[r2SCAN meta-GGA] Cu (Fm-3m), -0.8% uniaxial strain along [110]: mean atomic volume = 11.5 Å3/atom [measured: unstrained Cu (Fm-3m): volume 11.81 Å³/atom (diffraction)]
[DFT (PBE)] trigonal Al2GaSb3 (P3m1): mean atomic volume = 30.3 Å3/atom
[PET-OMat-S (machine-learned potential)] orthorhombic NiCoGeSi (Pmm2) (remark: doubtful: it relaxed to a cell whose proportions differ from the given one's by over 8%): mean atomic volume = 12.3 Å3/atom
[SevenNet-l3i5 (machine-learned potential)] orthorhombic SnSi2O6 (C222), under 2.5 GPa pressure: mean atomic volume = 16.0 Å3/atom
[MACE-MPA-0 (machine-learned potential)] tetragonal ordered SnSe0.2Te0.8 (I4/mmm): mean atomic volume = 31.7 Å3/atom
[DFT (PBE)] orthorhombic ordered Ge0.3Si0.7 (Imm2): mean atomic volume = 21.4 Å3/atom
[MACE-MPA-0+D3(BJ) (machine-learned potential)] trigonal ordered Mg0.5Zn0.5Se (P3m1), ordered P3m1 structure with 12% unlike-atom pairs: mean atomic volume = 24.4 Å3/atom
[DFT (PBEsol)] tetragonal ordered GaTe0.5Se0.5 (P4/mmm): mean atomic volume = 21.7 Å3/atom
[rev-vdW-DF2] NbWAsP3 (Cm), +1.2% biaxial strain in the (001) plane: mean atomic volume = 16.3 Å3/atom
[PET-OMat-S (machine-learned potential)] Co4NiSi10 (I4/mmm), -2% biaxial strain in the (110) plane: mean atomic volume = 12.7 Å3/atom
[SevenNet-l3i5 (machine-learned potential)] trigonal MnCrSb2 (P-3m1): mean atomic volume = 20.3 Å3/atom
[PBE+D3(BJ)] orthorhombic ordered W0.25Mo0.75S2 (Pmm2), under biaxial strain of +2% in the (010) plane: mean atomic volume = 17.9 Å3/atom
[PET-MAD-S 1.6 (machine-learned potential)] tetragonal ordered Sn0.75Ge0.25O2 (I-42m), under biaxial strain of +1.2% in the (001) plane: mean atomic volume = 11.0 Å3/atom
[DFT (PBEsol)] tetragonal ordered Hf0.2Ti0.8N (I4/m): mean atomic volume = 9.8 Å3/atom
[GFN1-xTB (tight binding)] rhombohedral ordered Sn0.5Ge0.5 (R-3m): mean atomic volume = 28.4 Å3/atom
[DFT (PBEsol)] E-phase NiTiSi, under biaxial strain of +3% in the (001) plane: mean atomic volume = 13.3 Å3/atom [measured: unstrained NiTiSi (Pnma): volume 13.19 Å³/atom (diffraction)]